DFT results

Crystal	Space group	Case	experiment	Functional	Remark	Result
Au₃LiNa₂C₆	R32, #155	-	-	r²SCAN	-	static dielectric constant κ 6.8
BiCu₂LaO₂Se₂	P4mm, #99	-	-	LDA	-	formation enthalpy -1.37 eV atom⁻¹
SnBr₂	C2/m, #12	-	SnBr2 (Pnma): band gap = 3.4 eV	DD-PBE0+SOC	-	calculated energy band gap 2.65 eV
ZnCuPdLa	R3m, #160	-3.6% equibiaxial strain in (11-20)	-	HISS	-	near-Fermi-level density of states (DOS, window half-width ≈ 0.2 eV) 0.439 states/eV per atom; Fermi-surface average of v_F 6.350 10⁵ m/s; mean in-plane normal stress in the tension-positive convention -5.179 GPa
AlNi₄Ta₂Ge₅	I4/mmm, #139	-	-	r²SCAN	-	cell volume per atom 13.7 Å³/atom
CaPd2Sn	R-3m	-	-	PET-OMat-S (machine-learned potential)	-	wavenumber of the lowest-lying optical phonon at the Brillouin zone centre (negative if imaginary) 72.06 1/cm
Sc₂GeSe₄	Fd-3m, #227	-	-	GGA-PBEsol	-	cell volume per atom 25.0 Å³/atom
YScO2	R-3m	at 12 GPa	-	GGA-PBEsol	-	cell length a 3.409 Å; unit cell dimension c 17.91 Å; density 4.585 g/cm3; mean nearest-neighbour (NN) spacing 2.024 Å; ⟨d⟩ from the Y site to its 6 NNs 2.219 Å
AlGa₂Y₂As₅	R3m, #160	-	-	r²SCAN	-	CBM effective mass 0.09 mₑ
Cu2CdGeS2Se2	Fmm2	-1.2% biaxial strain in the (001) plane	-	PET-OMAD-S (machine-learned potential)	without LO-TO splitting	highest optical phonon frequency at Γ 336 1/cm
InB₃P₂Sb₂	P3m1, #156	-	-	HSE	-	formation enthalpy 0.22 eV atom⁻¹
Au₂Nb	P6/mmm, #191	-	volume = 16.69 Å³/atom (diffraction)	SCAN	-	cell volume per atom 17.0 Å³/atom